Simulation summary

Task: estimate the HLE16 result for ordered Cd0.2Zn0.8O (I-4m2).
Answer: calculated widest gap in the density of states around EF 2.334 eV and calculated HOMO-LUMO energy gap ΔEHL 2.334 eV

Task: estimate the TPSS result for BaAs3 (C2/m) (remark: doubtful: it includes the strain energy of another functional's geometry).
Answer: E_form -0.68 eV/atom

Task: estimate the DFT-HSE06 result for orthorhombic YAlO3.
Answer: volume per atom 10.1 A^3/atom
In experiments on YAlO3 (P63/mmc), the volume is 12.34 Å³/atom (diffraction).

Task: estimate the MS-PBEl result for Sr3Mg3Sn2O (P1).
Answer: DOS within ~0.4 eV of EF 0.256 states/eV per atom

Q: What does MS1 give for Zr substituting for Ti in TiAl2 (I41/amd) (1 in 8)?
A: The DOS within ~0.4 eV of EF is 0.411 states/eV per atom.

Q: What does DFT (LDA) give for cadmium on the magnesium site in MgAuBiTe3 (P21/m) (sublattice concentration 1/4)?
A: The DOS within ~0.4 eV of EF is 0.236 states/eV per atom.

Q: What does DFT-HSE06 give for a neutral P vacancy in Y6GeP2Se3 (P-1) (36-atom cell)?
A: The DOS within ~0.4 eV of EF is 0.274 states/eV per atom.

Task: estimate the MACE-MPA-0 (machine-learned potential) result for Cu2GeSe3 (Cmc21).
Answer: bulk modulus B0 55 GPa

Task: estimate the DFT-r2SCAN result for a nanosheet of Si2Te.
Answer: a-axis lattice constant 3.833 Å, lattice constant b 3.993 Å and vertical height h between the lowest and highest atoms 7.236 Å

Task: estimate the DFT-PBEsol result for a CaLa2Ni4Ga2(010) slab (C2/m) (4.1 Å thick film).
Answer: DOS within ~0.2 eV of EF 0.548 states/eV per atom

Task: estimate the DFT-r2SCAN result for a Sr3MnN3(0001) slab (P63/m) (7.8 Å thick film).
Answer: net spin moment 0.29 μB/atom

Q: What does DFT-r2SCAN give for Nb4Pt (C2/m)?
A: The smallest interatomic separation is 2.699 Å.

Q: What does DFT-r2SCAN give for ordered SrAl0.5In0.5 (Cm)?
A: The mass density is 3.350 g/cm³, the mean nearest-neighbour (NN) spacing is 3.079 Å, the mean Al–neighbor distance (3 nearest neighbors) is 2.683 Å and the mean In–neighbor distance (3 nearest neighbors) is 2.683 Å.

Task: estimate the DFT-HSE06 result for HfTaNbC3 (P4mm).
Answer: DOS within ~0.4 eV of EF 0.245 states/eV per atom

Task: estimate the DFT-r2SCAN result for KZnSb (P63/mmc).
Answer: volume per atom 31.2 A^3/atom
Measurements on it find a volume of 31.24 Å³/atom (diffraction).

Q: What does DFT-HSE06 give for a FePt2Ni(100) slab (I-4m2) (3.7 Å thick film)?
A: The net spin moment is 1.35 μB/atom.

Q: What does r2SCAN+SOC give for an AuO(110) slab (I41/a) (12.0 Å thick film)?
A: The electron work function is 6.13 eV.

Task: estimate the r2SCAN+rVV10 result for a hexagonal PdTe(11-20) slab (10.4 Å thick film) (remark: doubtful: it includes the strain energy of another functional's geometry).
Answer: surface energy per unit area 0.75 J m⁻²

Task: estimate the PET-OMAD-S (machine-learned potential) result for InAlPSb (Cm).
Answer: E_form -0.17 eV/atom

Q: What does DFT-HSE06 give for a Pb2SnS3(010) slab (Imm2) (8.8 Å thick film)?
A: The mean nearest-neighbour (NN) spacing is 2.798 Å, the vertical distance between the film's topmost and bottommost nuclei is 5.690 Å and the smallest interatomic separation is 2.781 Å.

Q: What does DFT-r2SCAN give for a MgNbCo2(110) slab (Fm-3m) (6.3 Å thick film)?
A: The surface energy per unit area is 2.15 J m⁻².

Task: estimate the DFT-r2SCAN result for a BeHg4Te5(010) slab (Cm) (8.9 Å thick film).
Answer: valence band maximum below the vacuum level 5.21 eV

Q: What does DFT-r2SCAN give for mercury on the gallium site (site 1 of 2) in monoclinic Ga2S3 (Cc) (sublattice concentration 1/16)?
A: The substitutional energy is 2.60 eV.

Task: estimate the DFT-HSE06 result for a neutral calcium-on-rhodium antisite defect in Ca2Rh3P (R-3m) (24-atom simulation cell, with respect to the elemental phases) (remark: doubtful: it includes the strain energy of another functional's geometry).
Answer: E_f 2.32 eV

Task: estimate the r2SCAN+rVV10 result for arsenic on the lead site in Ag5Pb2O6 (P-31m) (16.7% As doping).
Answer: DOS within ~0.4 eV of EF 0.122 states/eV per atom

Task: estimate the DFT (LDA) result for a Pt4NiAg(110) slab (P4/mmm) (7.8 Å thick film) (remark: doubtful: it includes the strain energy of another functional's geometry).
Answer: surface energy per unit area 2.57 J m⁻²

Task: estimate the DFT (LDA) result for Ba2Sr2P2O (I4/mmm).
Answer: electron effective mass 0.16 m₀

Q: What does r2SCAN+D3(BJ)-ATM give for Y substituting for Ba in Ba2Pt4Ga3Sb (C222) (1 in 6)?
A: The DOS within ~0.4 eV of EF is 0.387 states/eV per atom.

Task: estimate the DFT-PBEsol result for Ti3Sn5O16 (C2).
Answer: volume per atom 11.3 A^3/atom

Q: What does HISS give for a FeNi6(10-11) slab (R-3) (8.2 Å thick film)?
A: The electron work function is 4.08 eV.

Q: What does DFT-PBEsol give for NbMo5Pt2 (P-4m2)?
A: The DOS within ~0.4 eV of EF is 1.065 states/eV per atom and the ΔH_mix relative to Mo3Pt (Pm-3n) and Nb3Pt (Pm-3n) is 0.106 meV per atom.

Q: What does DFT-PBEsol give for the (100) surface of Sb4SeTe5 (Imm2) (8.7 Å film)?
A: The DOS within ~0.2 eV of EF is 0.377 states/eV per atom.